According to HSEsol, Cs3I9Pb2Sn (P-3m1, no. 164) has a calculated electronic band gap of 1.40 eV.

According to DFT (PBE), Se6TaY (Pm, no. 6) has a calculated electronic band gap of 0.00 eV.

In experiments on GeSe (Pnma), the band gap is 1.26 eV (nanostructure, 4 layers, diffuse reflectance). According to DFT-LDA, a 2D form of alpha-germanium selenide (2 layers) has a calculated electronic band gap of 0.95 eV.

At the DFT (PBE) level, In2Al3As5 (C2) shows a calculated electronic band gap of 1.03 eV.